Computed values

Compound; Symmetry; System; Functional; Remark; Result; measured
ordered LiTa0.5Nb0.5O3; R3; -; PBEsol; doubtful; electron band mass 1.20 m_0; -
AgNa2Cl3; P-3m1; -; PBEsol0; -; volume per atom 21 Å³ per atom; -
FeRhPd2; P4/mmm; -; LDA; -; net spin moment 1.1 μ_B/atom; -
Sr3In2O5Te; P4/mmm; -; SevenNet-l3i5 (machine-learned potential); -; B0 74 GPa; -
MnPb3S2Te2; R-3m; -; HSE06; -; maximum local spin moment 4.576 μB; -
ordered W0.5Mo0.5S1.5Se0.5; -; 2D sheet, uniaxial strain of -1% in the sheet plane, transverse to the shortest primitive vector; r2SCAN; doubtful; electron affinity 4.3 eV; -
NbW3Se6Te2; P3m1; -; r2SCAN+D3(BJ); -; formation enthalpy -0.6 eV/atom; -
ordered Hg0.25Zn0.75S; P3m1; biaxially strained by -1% in the (0001) plane; GLLB-SC; -; hole effective mass (harmonic mean over directions) 0.543 m_0; -
WCo2; Fd-3m; spins antiparallel between neighbouring (001) planes; r2SCAN; -; "electronic density of states near the Fermi level (within about 0.2 eV) 1.095 states/eV per atom; maximum local spin moment 1.058 μB"; -
K2ZnCdAs2; P-4m2; -; M11-L; -; hole effective mass (harmonic mean over directions) 0.648 m_0; -
chalcopyrite copper aluminium ditelluride; -; (001) plane strained biaxially by +3%, remaining dimensions unchanged; HSE06; -; computed bandgap 1.9 eV; unstrained CuAlTe2 (I-42d): band gap = 2.06 eV
CrMnPt4Al2; P4/mmm; -; SevenNet-l3i5 (machine-learned potential); not the ground state; volume per atom 15 Å³ per atom; -
Cr3IrN; Pm-3m; -; PBEsol; -; "electronic density of states near the Fermi level (within about 0.2 eV) 1.339 states/eV per atom; arithmetic mean of the Voigt and Reuss shear moduli 185.8 GPa; VRH Young's modulus 468.4 GPa; elastic stiffness constant C11 607.2 GPa; elastic stiffness constant C12 185.5 GPa; elastic stiffness constant C44 170.7 GPa"; -
ZrWSn2S8; C2/m; -; PBEsol; -; volume per atom 23 Å³ per atom; -
Na5NpO6; C2/m; biaxially strained by +2.25% in the (100) plane; PBEsol; -; "hole effective mass (harmonic mean over directions) 3.222 m_0; E_strain 4.678 meV per atom; average in-plane stress (σxx + σyy)/2 (tensile > 0) 2.480 GPa"; -
Cr2Al; P-3m1; moments aligned ↑↑↓; PBEsol; -; "lattice parameter a 4.058 Å; cell length c 2.525 Å; density 6.040 g/cc; average nearest-neighbor distance 2.450 Å"; Cr2Al (I4/mmm): density = 5.633 g/cm³ (X-ray)